Simulation summary

formula & symmetry & case & experiment & method & result \\
\hline
PbZrO3 & Pbam & (001) surface & - & G0W0 from r2SCAN, with the vacuum from r2SCAN & IP (G0W0) 6.05 eV; electron affinity from one-shot GW 1.84 eV \\
SnMg$_{24}$Ca$_7$O$_{32}$ & Fmmm & - & - & r2SCAN0 & heat of formation -2.86 eV atom⁻¹ \\
KPrO2 & R-3m & - & - & r2SCAN & r2SCAN electronic dielectric constant 3.52 \\
Heusler Pd2TiAl & Fm-3m & - & - & r2SCAN & volume per atom 15.0 Å³/atom \\
alpha-SrSiO$_3$(11-1) & C2/c & - & - & r2SCAN & E$_{surf}$ 0.84 J m-2 \\
TaMo4 & I4/mmm & - & - & r2SCAN & K$_0$ 261 GPa \\
NbU$_3$C$_4$ & Pm-3m & - & - & optB86b-vdW & calculated E$_{gap}$ 0.00 eV \\
InAuHo & P-62m & - & volume = 22.02 Å³/atom (diffraction) & r2SCAN & volume per atom 22.4 Å³/atom \\